Simulation summary

With SevenNet-l3i5 (machine-learned potential), we obtain for CrCsAs2S7 (C2) (remark: not the ground state) an energy of formation of -0.41 eV per atom.
With DFT (LDA), we obtain for AgIr8 (I4/mmm) (remark: doubtful: it includes the strain energy of another functional's geometry) an energy of formation of 0.41 eV per atom.
Calculations on Mo4W2Nb3 (P-3m1) with DFT (r2SCAN) yield an energy of formation of -0.10 eV per atom.
With r²SCAN+rVV10, we obtain for Co6NbTi5 (Immm) an energy of formation of -0.25 eV per atom.
Calculations on Mg2NbZr3C2 (P3m1) with WC (remark: doubtful: it includes the strain energy of another functional's geometry) yield an energy of formation of -0.45 eV per atom.
Calculations on M'-yttrium tantalate with SevenNet-l3i5 (machine-learned potential) yield an energy of formation of -3.25 eV per atom. Measurements on YTaO4 (P2/c) find a formation enthalpy of -2067 kJ/mol (M' monoclinic, powder, 298 K, oxide melt solution calorimetry with literature oxide enthalpies).
With BEEF-vdW, we obtain for Al3PdY4 (Pmm2) an energy of formation of -0.52 eV per atom.
Calculations on SnHgZr2 (P4/mmm) with hybrid DFT (HSE06) (remark: doubtful: it includes the strain energy of another functional's geometry) yield an energy of formation of -0.36 eV per atom.
Calculations on Sn2GeC (P-6m2) with DFT-PBEsol yield an energy of formation of 0.66 eV per atom.
Calculations on Au5Ba (P6/mmm) with DFT-PBEsol yield an energy of formation of -0.44 eV per atom.
Calculations on VMo3S7Te (Pm) with HSE06+D3(BJ) (remark: doubtful: it includes the strain energy of another functional's geometry) yield an energy of formation of -0.93 eV per atom.
Calculations on SnAsO4F (C2/m) with hybrid DFT (HSE06) yield an energy of formation of -1.61 eV per atom.